Calculated properties

[vdW-DF2] hexagonal diamond elemental tin (No. 194), -0.5% equibiaxial strain in (0001) (remark: without LO-TO splitting): highest phonon wavenumber at q = 0 (without LO–TO splitting) = 164 cm-1 [observed: unstrained Sn (beta-Sn, body-centred tetragonal, I41/amd): highest zone-centre phonon 125.1 cm⁻¹ (300 K, Raman scattering)]
[r2SCAN meta-GGA] ZnAgY4 (No. 123) (remark: without LO-TO splitting): highest phonon wavenumber at q = 0 (without LO–TO splitting) = 142 cm-1
[r2SCAN meta-GGA] ordered Ga2.5Al0.5N2As (No. 156) (remark: without LO-TO splitting): highest phonon wavenumber at q = 0 (without LO–TO splitting) = 640 cm-1
[r2SCAN meta-GGA] CuLuSe2 (P3m1), on the lattice of CuGaSe2 (remark: without LO-TO splitting): highest phonon wavenumber at q = 0 (without LO–TO splitting) = 240 cm-1
[DFT (PBEsol)] ordered Ta0.4Nb0.6N (No. 187) (remark: without LO-TO splitting): highest phonon wavenumber at q = 0 (without LO–TO splitting) = 626 cm-1
[MACE-MPA-0+D3(BJ) (machine-learned potential)] AlSc2YN4 (No. 160) (remark: without LO-TO splitting): highest phonon wavenumber at q = 0 (without LO–TO splitting) = 675 cm-1
[r2SCAN meta-GGA] Al4CdAs4S (No. 160) (remark: without LO-TO splitting): highest phonon wavenumber at q = 0 (without LO–TO splitting) = 458 cm-1
[MACE-MPA-0+D3(BJ) (machine-learned potential)] CsCuSe (Cmcm), -1.2% uniaxial strain along [100] (remark: without LO-TO splitting): highest phonon wavenumber at q = 0 (without LO–TO splitting) = 324 cm-1
[r2SCAN meta-GGA] MnCo2Sb (No. 225), in the Co2MnGa lattice (remark: without LO-TO splitting): highest phonon wavenumber at q = 0 (without LO–TO splitting) = 322 cm-1
[rVV10] GeAsSe (No. 52), (001)-plane biaxial strain: +3%, cell clamped out of plane (remark: without LO-TO splitting): highest phonon wavenumber at q = 0 (without LO–TO splitting) = 282 cm-1
[DFT (PBEsol)] Ga4CuAu (No. 123) (remark: without LO-TO splitting): highest phonon wavenumber at q = 0 (without LO–TO splitting) = 219 cm-1
[BEEF-vdW] Al5Rh4Nb (No. 123) (remark: without LO-TO splitting): highest phonon wavenumber at q = 0 (without LO–TO splitting) = 389 cm-1